{"formula": "cubic Ni11Si5", "sg": "Pm-3m", "xc": "r2SCAN meta-GGA", "mean atomic volume [Å³ per atom]": 10.6}
{"formula": "monoclinic ordered NaInS1.5Te0.5", "sg": "C2", "xc": "PET-OMat-S (machine-learned potential)", "remark": "without LO-TO splitting", "highest Γ-point phonon frequency [cm-1]": 303}
{"formula": "stishovite (silicon dioxide)", "xc": "rev-vdW-DF2", "mean atomic volume [Å³ per atom]": 8.0, "measured": "volume 7.75 Å³/atom (diffraction)"}
{"formula": "monoclinic Co7K4O16", "sg": "P21", "xc": "CAM-B3LYP", "largest local magnetic moment (spin contribution) [μ_B]": 2.930}
{"formula": "tetragonal BiCsNa2Se4", "sg": "I-42m", "xc": "PET-OMat-S (machine-learned potential)", "mean atomic volume [Å³ per atom]": 36.2}
{"formula": "Ag4HF3", "sg": "Pm-3m", "xc": "GW (G0W0 from r²SCAN)", "calculated band gap [eV]": 1.84}
{"formula": "tetragonal RuSi (ruthenium monosilicide)", "sg": "P4/nmm", "xc": "DFT-LDA", "remark": "doubtful: it includes the strain energy of another functional's geometry", "ΔHf [eV atom⁻¹]": -0.51, "measured": "RuSi (phase not stated): formation enthalpy -67 kJ/mol, or -0.347 eV/atom (298 K)"}
{"formula": "In2Ga4AlSb7", "sg": "R3m", "xc": "PET-MAD-S 1.6 (machine-learned potential)", "bulk elastic modulus [GPa]": 46}